We ran PW91 on PbTiS3 in Pm-3m (at 1.5 GPa) and found that its calculated band gap is 0.00 eV.
When Zr2BiKO6 in I-42m, No. 121 is calculated with LDA+U, the calculated band gap is 2.45 eV.
When Hf2ZrTiO8 in C222 (+4.5% biaxial strain in the (001) plane) is calculated with rev-vdW-DF2, the calculated band gap is 2.89 eV.
We ran HSE06@PBE on 4H-SiC in P63mc, No. 186 (+1% equibiaxial strain in (0001), other strain components zero) and found that its calculated band gap is 3.19 eV. Experiment gives unstrained SiC (4H polytype, P63mc) a band gap of 3.26 eV.
We ran r2SCAN0 on Sn2LaNaO6 in Fm-3m, No. 225 (7.5 GPa) and found that its calculated band gap is 5.35 eV.
We ran r2SCAN+rVV10 on ordered AuBr0.5I0.5 in Amm2, No. 38 and found that its calculated band gap is 0.00 eV.
We ran SCAN on a freestanding sheet of Ga4Te2SeS (biaxial in-plane strain ε = +2.4%) and found that its calculated band gap is 1.60 eV.
When LiAg3Br4 in C2/m is calculated with PW91, the calculated band gap is 1.21 eV.
When MnCaN2 in P63/mmc, No. 194 (+1.5% equibiaxial strain in (11-20), other strain components zero) is calculated with DFT (PBE), the calculated band gap is 0.00 eV.
We ran optB88-vdW on wurtzite BN and found that its calculated band gap is 5.40 eV. Experimentally, BN (phase not stated) has a band gap of 6.4 eV (300 K, indirect).
When ordered MgS0.5Se0.5 in P-4m2, No. 115 is calculated with DFT-LDA, the calculated band gap is 2.74 eV.
When PdK2H4 in I4/mmm, No. 139 is calculated with HSE06@PBE, the calculated band gap is 3.97 eV.
We ran GW (G₀W₀@PBE) on NaSbN2 in R-3m, No. 166 and found that its calculated band gap is 2.63 eV.
When alpha-quartz SiO2 in P3221, No. 154 is calculated with GW (G₀W₀@PBE), the calculated band gap is 8.90 eV. When it is measured, the band gap is 9.0 eV (quartz, approximate).
We ran r2SCAN+rVV10 on 2H-WTe2 in P63/mmc, No. 194 and found that its calculated band gap is 0.88 eV. As measured, WTe2 (1T') has a band gap of 0.06 eV (monolayer, film, epitaxial, approximate, spin-orbit gap, STS and ARPES).
When NiCoRuSi6 in P3m1, No. 156 (strained +1.5% in shear between [11-20] and [0001]) is calculated with DFT (PBEsol), the calculated band gap is 0.00 eV.